How well do first-principles methods describe C5H18B9N (P-1)?

### Volume
| source | value | notes |
|---|---|---|
| r2SCAN+rVV10 | 8.57 Å³/atom | calculated |
| expt. | 9.06 Å³/atom | 160 K, diffraction |